{"formula": "Hf2Au", "sg": "I4/mmm", "xc": "PBE", "unit-cell edge length a [Å]": 3.248, "c [Å]": 11.715, "experiment": "a = 3.231, c = 11.606 Å (C11b)"}
{"formula": "CsCl-type ScAu", "xc": "HSE06", "unit-cell edge length a [Å]": 3.391, "experiment": "a = 3.37 Å (CsCl type, 298 K)"}
{"formula": "K₂EuGeSe₅", "sg": "P2₁/c", "xc": "PBE0", "average volume per atom [Å^3/atom]": 30.0, "experiment": "volume 29.22 Å³/atom (167 K, diffraction)"}
{"formula": "MnBr₂", "sg": "P3̄m1", "xc": "revPBE+D3", "remark": "D3 may have made this false; in its own antiferromagnetic order", "total magnetic moment per atom [μ_B/atom]": 0.00}
{"formula": "AlAs", "xc": "rVV10", "orientation-averaged shear modulus G [GPa]": 39.6, "aggregate Young's modulus [GPa]": 98.6, "orientation-averaged Poisson's ratio": 0.247, "elastic stiffness coefficient c11 [GPa]": 101, "elastic stiffness coefficient c12 [GPa]": 46.9, "elastic stiffness coefficient c13 [GPa]": 46.9, "experiment": "shear modulus 44 GPa, Young's modulus 116 GPa, Poisson's ratio 0.27, C11 120.5 GPa (cubic, 298 K), C12 57.2 GPa (zinc blende, 300 K)"}
{"formula": "hedenbergite (CaFeSi₂O₆)", "xc": "revPBE+D3", "unit-cell edge length a [Å]": 9.969, "lattice constant b [Å]": 8.896, "c [Å]": 5.194, "angle between the a and c axes [°]": 103.53, "experiment": "a = 9.843, b = 9.007, c = 5.24 Å (1.4 K, powder neutron diffraction, on the paper's own axes)"}
{"formula": "Rh₂Si", "sg": "Pnma", "xc": "r2SCAN+D3", "unit-cell edge length a [Å]": 5.404, "lattice constant b [Å]": 3.908, "c [Å]": 7.350, "experiment": "a = 5.41, b = 3.93, c = 7.38 Å (X-ray diffraction, on the paper's own axes)"}
{"formula": "rhombohedral Bi", "sg": "R3̄m", "xc": "LDA", "unit-cell edge length a [Å]": 4.493, "c [Å]": 11.491, "experiment": "a = 4.55, c = 11.85 Å (R-3m)"}
{"formula": "chalcopyrite ZnGeAs₂", "xc": "r2SCAN", "heat of formation [eV per atom]": -0.23, "experiment": "formation enthalpy -73.2 kJ/mol"}
{"formula": "Al₂Mo₃O₁₂", "sg": "P2₁/c", "xc": "r2SCAN+D3", "remark": "D3 may have made this false", "average volume per atom [Å^3/atom]": 14.5}
{"formula": "spinel MnV₂O₄", "xc": "vdW-DF-cx", "elastic stiffness coefficient c33 [GPa]": 225, "elastic stiffness coefficient c44 [GPa]": 40.4, "elastic stiffness coefficient c66 [GPa]": 40.4}
{"formula": "Ni2TiIn", "sg": "Fm-3m", "xc": "vdW-DF-cx", "total magnetic moment per atom [μ_B/atom]": 0.00}
{"formula": "CeB₆", "sg": "Pm3̄m", "xc": "PBE+D3", "unit-cell edge length a [Å]": 4.084, "experiment": "a = 4.138 Å (cubic)"}
{"formula": "forsterite (Mg₂SiO₄)", "xc": "MS2", "unit-cell edge length a [Å]": 10.168, "lattice constant b [Å]": 5.963, "c [Å]": 4.746, "experiment": "a = 10.201, b = 5.984, c = 4.755 Å (diffraction, on the paper's own axes)"}
{"formula": "LuCd₄O(BO₃)₃", "sg": "Cm", "xc": "revPBE", "calculated minimum direct band gap [eV]": 2.03}
{"formula": "rock-salt RbBr", "sg": "Fm3̄m", "xc": "B3LYP", "orientation-averaged shear modulus G [GPa]": 6.49, "aggregate Young's modulus [GPa]": 16.4, "orientation-averaged Poisson's ratio": 0.264, "elastic stiffness coefficient c11 [GPa]": 26.2, "elastic stiffness coefficient c12 [GPa]": 4.3, "elastic stiffness coefficient c13 [GPa]": 4.3, "experiment": "shear modulus 6.46 GPa (NaCl structure, polycrystal, 298 K, Voigt-Reuss-Hill average of single-crystal constants, from single-crystal elastic constants), Young's modulus 16.71 GPa (NaCl structure, polycrystal, 298 K, Voigt-Reuss-Hill average of single-crystal constants, from single-crystal elastic constants), Poisson's ratio 0.298 (isotropic average of measured elastic constants), C11 31.52 GPa (cubic, single crystal, 300 K), C12 4.74 GPa (NaCl structure, single crystal, 4.2 K, adiabatic)"}